RaCaCu2O4 (P4/mmm) / r²SCAN+U / site magnetic moment (max.) 0.53 μB / μ_0M_s 0.00 T / magnetic energy difference ΔE = E_other − E_FM (lowest-energy other order) -119 meV per magnetic atom
cubic perovskite SrFeO3 (Pm-3m) / r2SCAN (remark: the magnetic order is undecided) / site magnetic moment (max.) 3.20 μB / μ_0M_s 0.82 T / absolute DOS spin polarization at E_F 13 % / magnetic energy difference ΔE = E_other − E_FM (lowest-energy other order) 6 meV per magnetic atom; vs experimental value: ordered moment 2.96 μB (cubic perovskite, single crystal, for Fe, 2 K, single-crystal neutron diffraction), saturation moment per atom 0.7 μB (in a saturating field, 4 K, pulsed-field magnetization along [111])
NaLa2RuO6 (P21/c) / r2SCAN / net magnetization 0.00 Bohr magnetons per atom
Bi4O7 (P-1) / Boltzmann equation in r²SCAN / coherence fraction κ_C/(κ_P + κ_C) at 300 K from r2SCAN BTE calculations 43.16 % / maximum-to-minimum directional phonon thermal conductivity ratio at 300 K from the r²SCAN functional 1.67 / lowest directional κ_L at 300 K (r2SCAN) 0.85 W/(m K) / mean fractional phonon linewidth ⟨Γ/ω⟩ at T = 300 K from r²SCAN 6.2 % / r2SCAN BTE lattice thermal conductivity at 300 K, averaged over x, y and z 1.14 W/(m K)
Ni2V4O9 (Cc), gap: HSE06, wavelength: 325, period: 89, width: 27, height: 134 / Meep, on r²SCAN+U with the gap of HSE06 / wire-grid polarizer extinction ratio at 325 nm 3.9 dB / pass-axis transmittance of the wire grid at 325 nm 88 %
La2TcFeSi2 (P-4m2) / Meep, on r²SCAN / wire-grid polarizer extinction ratio at 365 nm 29.1 dB / pass-axis transmittance of the wire grid at 365 nm 65 %
MgHgTe2 (I-42d), start: HSE06 / G0W0 from HSE06 / minimum direct G0W0 band gap (HSE06 starting point) 1.96 eV / G0W0 offset of the lowest direct gap above the band gap (HSE06 starting point) 0.00 eV
Sc4PtGa3 (I4/mmm) / r2SCAN / density 6.61 g/cm3 / cohesion energy 4.59 eV/atom / total density of states (TDOS) at E_F 0.31 per eV per atom
AgAuCd2 (Fm-3m) / r²SCAN, from the Fermi surface / mean plasma energy ħω_p 8.75 eV
BaMnTeO6 (P-31c) / r2SCAN / site magnetic moment (max.) 2.51 μB / μ_0M_s 0.00 T / magnetic energy difference ΔE = E_other − E_FM (lowest-energy other order) -3 meV per magnetic atom
Sc5OsZn4 (R-3m), (10-14) facet / r2SCAN / E_vac − E_F 3.17 eV
MgZnSi2As4 (I-4) / AMSET without the carriers' screening of phonons (r²SCAN's bands fitted to HSE06's, with spin-orbit coupling) / polar optical phonon (POP) fraction of intrinsic hole scattering at 600 K 92 % / p-type power factor anisotropy at 600 K (AMSET, best-axis peak over worst-axis value at the same doping) 1.1 / p-type PF_max (AMSET, best axis, 600 K) 27.3 μW/(cm K²) / hole conductivity σ_p from AMSET (10¹⁹ holes/cm³, 600 K) 81 S/cm / AMSET-calculated mobility at 600 K for a hole concentration of 10¹⁹ cm⁻³ 50 cm² V⁻¹ s⁻¹
Ti8Al4C3O (P63/mmc) / HSE06 / calculated E_gap 0.00 eV
zircon-type TaBO4, (101) facet / r2SCAN / E_vac − E_VBM 7.48 eV
olivine-type BeAl2O4 / r2SCAN / average volume per atom 8.1 Å3/atom; vs experimental value: volume 8.16 Å³/atom (diffraction)
RbAgPS3 (C2/m) / HSE06 / calculated E_gap 2.83 eV
K6Co2O5 (P42/mnm) / r²SCAN+U / average volume per atom 19.6 Å3/atom; vs experimental value: volume 19.91 Å³/atom (293 K, diffraction)
Sn2TeS (P21/m), gap: HSE06, wavelength: 589, thickness: 500 / r²SCAN+rVV10 with independent particles and HSE06's gap / polarization anisotropy of the absorption onset 0.15 eV / absorption coefficient at 589 nm 37.85 per μm / maximum theoretical power conversion efficiency (PCE) of a solar absorber layer 500 nm thick 22.5 % / ion-clamped dielectric constant within the independent-particle approximation (IPA) 16.83
C15 DyAl2 / r2SCAN / formation energy per atom -0.59 eV/atom
defect chalcopyrite ZnGa2S4 (I-4) / HSE06 with spin-orbit coupling where it matters, at 300 K / density of states effective mass for electrons m_de with the HSE06 hybrid functional 0.25 m_e
BaLaCu10 (Pmmm) / PBEsol / average volume per atom 15.6 Å3/atom
Li2Fe3F8 (P-1) / HSE06 with independent particles, at long wavelengths / static birefringence Δn (HSE06, IPA) 0.010 / zero-frequency refractive index n(0) from HSE06 bands in the IPA 1.47
BiNi2BP2O10 (P21/m) / r²SCAN+U / B_0 121 GPa
RaNb2O6 (C2221) / r2SCAN / average volume per atom 14.2 Å3/atom